C₄H₁₄Cl₂CoN₂O₆ (P2₁/c)
functional: HSE06
computed band-gap energy: 4.93 eV

BePbPSb (Cc)
functional: LDA
remark: doubtful: it includes the strain energy of another functional's geometry
ΔHf: 0.08 eV per atom

Al₂BAs₃ (Imm2), [001]–[100] shear strain: +0.75%
functional: HSE06
computed band-gap energy: 1.41 eV

Ti₆ScInN₂ (P4/mmm)
functional: GGA-PBEsol
remark: doubtful: two programs disagree under PBEsol
imaginary part of the refractive index at 589 nm: 2.659

Zr₅Zn₄Al (P4/mmm)
functional: HSE06
remark: doubtful: it relaxed to a cell whose proportions differ from the given one's by over 8%
lowest Γ-point phonon frequency excluding acoustic modes (imaginary reported as negative): 63.51 cm^-1

Ti₄ZrSe₁₀ (P3̄m1)
functional: r²SCAN+D3(BJ)
ΔHf: -1.34 eV per atom

InBiSb₂S₃Te₃ (Pm)
functional: r²SCAN+D3(BJ)
median of the energy distribution of optical transitions: 2.366 eV

Sb3AsP12 (R3m)
functional: HSE06
computed band-gap energy: 0.00 eV

W₂VS₅Te (P3m1)
functional: SCAN+rVV10
ΔHf: -0.78 eV per atom

AlGaNAs (Pmm2), ordered Pmm2 structure with 22% unlike-atom pairs
functional: HSE06
DOS within ~0.4 eV of EF: 0.079 states/eV per atom

wurtzite MgS (P63mc), started as wurtzite
functional: r²SCAN
ΔHf: -1.66 eV per atom
measured: MgS (Fm-3m): formation enthalpy -84.39 kcal/mol (298 K)

Ni₅Cu (P6̄m2)
functional: vdW-DF2
DOS within ~0.2 eV of EF: 1.658 states/eV per atom
spin polarisation of the electronic states near the Fermi level: -75.54 %
max. atomic spin moment ms: 0.575 Bohr magnetons

SrBa₃Au₄ (P3m1)
functional: r²SCAN
compression modulus: 21 GPa

HfZrTaS₆ (P3m1), at 2 gigapascals
functional: rev-vdW-DF2
cell volume per atom: 20.1 Å^3/atom

antifluorite magnesium silicide
functional: GW (G₀W₀@PBE)
computed band-gap energy: 0.59 eV
measured: band gap 0.77 eV (cubic)

Na₂AuGaF₆ (C2/m), keeping the Ag₂AuGaF₆ lattice
functional: LDA
CBM effective mass: 0.75 m_e

carbon dioxide (P4₂/mnm), at 1.5 gigapascals
functional: r²SCAN+D3(BJ)
remark: without LO-TO splitting
highest phonon wavenumber at q = 0 (without LO–TO splitting): 2374 cm^-1
measured: CO2 (alpha-CO2 (cubic), Pa-3): highest zone-centre phonon 2344 cm⁻¹ (film, 65 K, infrared transmission spectroscopy)

Ga₃AlTeSe₃ (P3m1), at 1 gigapascals
functional: r²SCAN+D3(BJ)
CBM effective mass: 0.43 m_e

Ta₄TiV₃Fe₄ (P2/m)
functional: GGA-PBEsol
Debye temperature from elastic wave velocities: 381.0 K

iron(II) carbodiimide (Cmcm)
functional: HSE06
magnetic moment per atom: 0.00 Bohr magnetons per atom

Mo₃Ag₄Cu (P2/m)
functional: EAM (force field)
remark: doubtful: it relaxed to a cell whose proportions differ from the given one's by over 8%; without LO-TO splitting
highest phonon wavenumber at q = 0 (without LO–TO splitting): 202 cm^-1

Cd₆TiO₈ (Fm3̄m)
functional: SevenNet-0 (machine-learned potential)
longitudinal sound velocity vl (polycrystalline): 5.090 km s⁻¹
polycrystalline transverse sound velocity: 2.341 km s⁻¹
Debye temperature from elastic wave velocities: 325.9 K

C₄H₆N₄O₃S₂ (P1̄), at 6 gigapascals
functional: rVV10
CBM effective mass: 2.28 m_e

Ni₂CoCuIn₈ (P422), keeping the Ni₂AgCuIn₈ lattice
functional: HSE06
computed band-gap energy: 0.00 eV